First-principles data

A7 Sb by PET-OMAD-S (machine-learned potential) → volume 29.8 Å3/atom [expt.: volume = 30.14 Å³/atom (diffraction)]